## CaCs2O12V4 (space group P4/mmm)
PBE+U results
largest single-site spin moment (m_max): 0.000 Bohr magnetons

## ZrTiO4 (space group F-43m)
DFT-r2SCAN results
computed VBM–CBM gap: 4.50 eV
measured: ZrTiO4 (alloy, Pbcn): band gap = 3.65 eV (diffuse reflectance at room temperature)